DFT results

crystal  space group  system  method  remark  result  measured
PbCl2  -  sheet  GGA-PBEsol  -  theoretical Eg^dir 3.587 eV  -
TaNb2N3  Cmmm  -  GGA-PBEsol  -  mean density of states in a window of roughly ±0.4 eV centred on EF 0.476 states/eV per atom  -
W2VSi3  No. 8  -  WC  -  mean density of states in a window of roughly ±0.2 eV centred on EF 0.523 states/eV per atom  -
B2 ScRu  No. 221  at a pressure of 6 GPa  GGA-PBEsol  -  mean density of states in a window of roughly ±0.2 eV centred on EF 0.876 states/eV per atom; mean Fermi speed 5.367 10⁵ m/s; melting temperature Tm 2176 K  ScRu (Pm-3m) at ambient pressure: melting point = 2033 K (thermal analysis and Pirani-Alterthum method)
MnBi2S2Te2  -  two-dimensional (2D) nanosheet  GGA-PBEsol  -  net spin moment 0.71 Bohr magnetons per atom  -
RhCo  No. 166  -  GGA-PBE  -  mean density of states in a window of roughly ±0.2 eV centred on EF 1.208 states/eV per atom; mean Fermi speed 3.576 10⁵ m/s; spin polarization near EF -14.86 %; highest spin moment of any atom 1.751 μB  -
Ga5AlP6  Pm  +1.5% biaxial strain in the (001) plane  HSE06@PBE  -  theoretical Eg^dir 2.171 eV  -
Nb2Zr2TiN5  R-3m  -  GGA-PBEsol  doubtful: the k-mesh, or the interpolation on it, may be too coarse  mean density of states in a window of roughly ±0.2 eV centred on EF 0.357 states/eV per atom  -
Pb3Zr2TiO9  No. 6  +1.6% (010) biaxial strain, out-of-plane dimension fixed  r²SCAN  -  ΔE vs. the undeformed cell 5.211 meV per atom; average in-plane stress (tensile positive) 3.893 GPa  -
HfZrSi2O8  No. 21  -  r²SCAN  -  theoretical electronic band gap 4.11 eV  -
WReSe4  No. 187  -  LDA  doubtful: it includes the strain energy of another functional's geometry  E_form -0.30 eV atom⁻¹  -
MoSi2C3  No. 156  -  TPSS  -  mean density of states in a window of roughly ±0.4 eV centred on EF 0.300 states/eV per atom  -
AgBiNb2O6  No. 25  -  GGA-PBEsol  -  V/N 12.5 A^3/atom  -
RbAu3Se2  P-3m1  +3.6% biaxial strain in the (0001) plane  revPBE  -  directionally averaged hole effective mass (harmonic mean) 0.736 m_0; ΔE vs. the undeformed cell 4.956 meV per atom; average in-plane stress (tensile positive) 0.640 GPa  -
vacancy-ordered double perovskite K2TiCl6  -  -  GGA-PBE  -  direction-averaged optical dielectric constant 3.483; mean long-wavelength refractive index 1.866; ne − no 0.000  -
MoP  P-6m2  -  revPBE  -  V/N 14.7 A^3/atom  volume = 14.35 Å³/atom (diffraction)
SnGeSi2O8  No. 10  [010] axis strained uniaxially by +2%  GGA-PBE  -  static εr 13.7  -
CrRuPt2Cd2  No. 160  -  PET-OMat-S (machine-learned potential)  -  Hill-averaged shear modulus GH 18.57 GPa; Hill-averaged Young's modulus 49.53 GPa; C11 71.33 GPa; C12 36.91 GPa; C13 33.41 GPa; C33 99.71 GPa  -
rock-salt CaS  Fm-3m  -  LDA  -  V/N 21.7 A^3/atom  volume = 23.03 Å³/atom (diffraction)
GaAlP2  No. 156  [0001] axis strained uniaxially by +1.5%  MACE-MPA-0 (machine-learned potential)  -  ΔE vs. the undeformed cell 2.431 meV per atom; σ (uniaxial, tension positive) 2.465 GPa  -
Cd3SeTe2  P3m1  at 6 GPa  PBEsol+D3(BJ)  -  V/N 27.9 A^3/atom  -
Na3CuO3  P42/mnm  +0.75% biaxial strain in the (110) plane  GGA-PBEsol  -  ΔE vs. the undeformed cell 0.469 meV per atom; average in-plane stress (tensile positive) 0.948 GPa  -
Bi6Te5Se  No. 156  -2% equibiaxial strain in (0001)  PET-OMAD-S+D3(BJ) (machine-learned potential)  -  ΔE vs. the undeformed cell 3.359 meV per atom; average in-plane stress (tensile positive) -0.887 GPa  -
HgZnTe2  R3m  +1.2% biaxial strain in the (0001) plane  GGA-PBE  -  ΔE vs. the undeformed cell 2.096 meV per atom; average in-plane stress (tensile positive) 0.824 GPa  -
HfTi2V2N5  No. 160  +1.6% equibiaxial strain in (0001)  GGA-PBE  -  lattice constant a 3.072 angstrom; c 36.13 angstrom; volumetric mass density 7.525 g/cm3; mean nearest-neighbour distance 2.130 angstrom; minimum first-shell distance around V 2.077 angstrom; first-shell V bond distance (max.) 2.146 angstrom  -
In7P6As  No. 160  -  LDA  -  E_form -0.21 eV atom⁻¹  -
alpha-Sn  No. 227  -  GFN1-xTB (tight binding)  without LO-TO splitting  highest-frequency Γ mode without LO–TO splitting 218 cm⁻¹  Sn (diamond cubic (alpha-Sn), Fd-3m): highest zone-centre phonon = 198 cm⁻¹ (film, 300 K, Raman spectroscopy)
Ga5InAs6  No. 156  -  PET-OMat-S (machine-learned potential)  -  V/N 24.8 A^3/atom  -
CdZn2O3  No. 8  [100] axis strained uniaxially by +2.25%  GGA-PBE  -  first-shell O bond distance (max.) 2.234 angstrom; mean transverse strain ε_trans -0.842 %  -
CuSe  No. 63  [001] axis strained uniaxially by +2.25%  PET-MAD-S 1.6 (machine-learned potential)  -  ΔE vs. the undeformed cell 3.008 meV per atom; σ (uniaxial, tension positive) 2.117 GPa  -
Tl3BiF6  Fm-3m  at 0.5 GPa  GGA-PBE  -  V/N 23.3 A^3/atom  -
Sn2Si3C5  R3m  -  r²SCAN  doubtful: it includes the strain energy of another functional's geometry  E_form 0.69 eV atom⁻¹  -